In the lab, bulk ZnGeN2 (Pna21) shows a band gap of 3.2 eV (powder, diffuse reflectance at room temperature). HSE06@PBE predicts that orthorhombic ZnGeN2(100) surface in Pna21 (11.0 Å thick layer) has a calculated smallest direct gap of 2.242 eV.